According to PBEsol, tetragonal HgPb2SeTe2 [I4/mmm] has an atomic volume of 30.5 Å³ per atom.
According to r²SCAN, orthorhombic ordered CdS0.25Se0.5Te0.25 [Pmm2] (at a pressure of 2 GPa) has an atomic volume of 28.4 Å³ per atom.
According to r²SCAN, rhombohedral Al2BGa2Sb5 [R3m] has an atomic volume of 27.1 Å³ per atom.
According to PBEsol, orthorhombic ordered Cd0.2Hg0.4Zn0.4S [C2221] has an atomic volume of 22.7 Å³ per atom.
According to SevenNet-l3i5 (machine-learned potential), Ca2Ag2GaSn3 [Cm] (at 0.5 GPa) has an atomic volume of 24.1 Å³ per atom.
According to rVV10, monoclinic C2H4N2Te2 [P21/c] has an atomic volume of 15.9 Å³ per atom.
At the EAM (force field) level, tetragonal CoFe4NiPt6 [P4/mmm] (at a pressure of 8 GPa) shows an atomic volume of 12.3 Å³ per atom.
At the PBEsol level, hexagonal ordered InSb0.5As0.5 [P-6m2] shows an atomic volume of 25.3 Å³ per atom.
At the r²SCAN level, CaIn5O8 [F-43m] shows an atomic volume of 14.3 Å³ per atom.
According to r²SCAN, tetragonal IrMnMoTa [P4/nmm] (remark: doubtful) has an atomic volume of 15.3 Å³ per atom.
According to PET-OMat-S (machine-learned potential), orthorhombic Mo2Ni5Rh [Amm2] has an atomic volume of 12.3 Å³ per atom.
At the SevenNet-l3i5 (machine-learned potential) level, tetragonal ClCuLaO7Sb2 [P4/mmm] (at a pressure of 3 GPa) shows an atomic volume of 14.8 Å³ per atom.
At the PBEsol level, LiNbIrIn [F-43m] shows an atomic volume of 15.6 Å³ per atom.
At the r2SCAN+D3(BJ) level, C8H7ClO2Ru [P-1] (at 4 GPa) shows an atomic volume of 9.4 Å³ per atom.
According to PBEsol, K4NaLiB2P4 [Cm] has an atomic volume of 25.1 Å³ per atom.
According to B3PW91, trigonal ordered Ba0.5Sr0.5InP [P-3m1] has an atomic volume of 29.5 Å³ per atom.
According to BEEF-vdW, hexagonal LaPt [P63/mmc] has an atomic volume of 27.6 Å³ per atom.
In experiments on FePO4 (P3121) at ambient pressure, the volume is 13.73 Å³/atom (diffraction). According to r2SCAN+rVV10, FePO4 [I41/a] (at 6 GPa) has an atomic volume of 8.8 Å³ per atom.
At the r2SCAN+D3(BJ) level, monoclinic ordered SiS0.5Se1.5 [Cm] shows an atomic volume of 27.2 Å³ per atom.
According to BEEF-vdW, Fe2Co5Ni [I4/mmm] has an atomic volume of 11.2 Å³ per atom.
According to r²SCAN, Ta8Nb2MoW [I4/mmm] has an atomic volume of 17.6 Å³ per atom.
According to HSE06, SrZn2O3 [Immm] has an atomic volume of 12.4 Å³ per atom.
According to CHGNet 0.3.0 (machine-learned potential), FePtO4 [Imm2] has an atomic volume of 11.0 Å³ per atom.
According to BEEF-vdW, triclinic AgBiS [P1] has an atomic volume of 27.9 Å³ per atom.
At the AM05 level, rhombohedral Mg2O6SiZr [R3] shows an atomic volume of 10.1 Å³ per atom.
At the CHGNet 0.3.0+D3(BJ) (machine-learned potential) level, zinc-blende beryllium telluride ((111) biaxial strain, ε = -0.8%) shows an atomic volume of 21.6 Å³ per atom.
According to rVV10, V3HfCN3 [P4/mmm] (remark: doubtful) has an atomic volume of 10.0 Å³ per atom.
At the MACE-MPA-0 (machine-learned potential) level, monoclinic Cu2HgPbSe2Te2 [C2] shows an atomic volume of 29.2 Å³ per atom.
According to HSE06+D3, ZrS2Br2 [C2/m] has an atomic volume of 27.2 Å³ per atom.
At the PBEsol level, monoclinic Co2Fe3Ni7 [C2] ((001) biaxial strain, ε = -1%) shows an atomic volume of 10.4 Å³ per atom.
In experiments on Ge2Mn2Yb (I4/mmm), the volume is 17.89 Å³/atom (diffraction). At the r²SCAN level, tetragonal Ge2Mn2Yb [I4/mmm] (remark: not the ground state) shows an atomic volume of 18.7 Å³ per atom.
At the PET-MAD-S 1.6 (machine-learned potential) level, La5PAs4 [Immm] shows an atomic volume of 28.7 Å³ per atom.